Q: What does PBEsol give for In3AlP3Sb (space group Aem2)?
A: The computed band-gap energy is 0.27 eV.

Task: estimate the r2SCAN result for CNNbTa (112̄0) (space group R3m) (9.5-Å-thick slab).
Answer: computed band-gap energy 0.00 eV

Task: estimate the HSE06@PBE result for CuPt-type In₀.₅Al₀.₅P (112̄0) (10.1-Å-thick slab).
Answer: computed band-gap energy 1.78 eV
When In0.5Al0.5P (zincblende random alloy, F-43m) is measured, the smallest direct gap is 2.6 eV (film, low-temperature optical absorption).

Task: estimate the PBEsol result for ordered CdSe₀.₅Te₀.₅ (112̄0) (space group P3m1) (6.7-Å-thick slab).
Answer: computed band-gap energy 1.71 eV